{"formula": "orthorhombic Fe9Au2Zn", "sg": "Pmmm, orthorhombic", "xc": "PBE", "atomic volume [A^3/atom]": 13}
{"formula": "Cd4Se3S", "sg": "P-43m", "case": "+1% biaxial strain in the (001) plane", "xc": "CHGNet 0.3.0 (machine-learned potential)", "atomic volume [A^3/atom]": 29}
{"formula": "monoclinic Co6PdNi", "sg": "Pm, monoclinic", "case": "-1.5% (001) biaxial strain", "xc": "PET-OMat-S (machine-learned potential)", "atomic volume [A^3/atom]": 11}
{"formula": "4H-SiC", "experiment": "SiC (R3m): volume = 10.35 Å³/atom (diffraction)", "xc": "GFN1-xTB (tight binding)", "atomic volume [A^3/atom]": 11}
{"formula": "hexagonal ZrNbN2", "sg": "P-6m2, hexagonal", "xc": "PBEsol", "atomic volume [A^3/atom]": 11}
{"formula": "orthorhombic TiW2NbO8", "sg": "Pmmm, orthorhombic", "case": "uniaxially strained by +2% along [010]", "xc": "PBE", "atomic volume [A^3/atom]": 12}
{"formula": "rhombohedral ordered In0.5Ga0.5AlO3", "sg": "R3, rhombohedral", "case": "+0.8% (0001) biaxial strain", "xc": "PET-OMat-S (machine-learned potential)", "atomic volume [A^3/atom]": 10}
{"formula": "monoclinic NiAu", "sg": "C2/m, monoclinic", "xc": "PBEsol", "atomic volume [A^3/atom]": 14}
{"formula": "rhombohedral Tm2Ni17B3", "sg": "R-3m, rhombohedral", "xc": "PBE", "atomic volume [A^3/atom]": 12}
{"formula": "Sr2YSbO6", "sg": "Fm-3m", "xc": "r2SCAN", "atomic volume [A^3/atom]": 14}
{"formula": "cubic InBaF3", "sg": "Pm-3m, cubic", "xc": "SevenNet-0 (machine-learned potential)", "atomic volume [A^3/atom]": 22}
{"formula": "AlSb", "sg": "F-43m", "case": "+1.5% uniaxial strain along [001]", "experiment": "unstrained AlSb (F-43m): volume = 28.86 Å³/atom (diffraction)", "xc": "SevenNet-0 (machine-learned potential)", "atomic volume [A^3/atom]": 30}